tetragonal Ba1 O3 Zr1 [No. 99], at 8 gigapascals | AM05 (remark: without LO-TO splitting) | maximum zone-center phonon frequency (no LO-TO splitting): 562 1/cm [observed: Ba1 O3 Zr1 (cubic perovskite, Pm-3m) at ambient pressure: highest zone-centre phonon = 516 cm⁻¹ (single crystal, infrared reflectivity with Kramers-Kronig analysis)]
hexagonal ordered Si₀.₅Ge₀.₅ [No. 187], uniaxial [112̄0] strain of -0.8% | Tersoff (force field) (remark: without LO-TO splitting) | maximum zone-center phonon frequency (no LO-TO splitting): 513 1/cm [observed: Si0.5Ge0.5 (diamond-type random alloy, Fd-3m): highest zone-centre phonon = 490 cm⁻¹ (film, 300 K, Raman scattering)]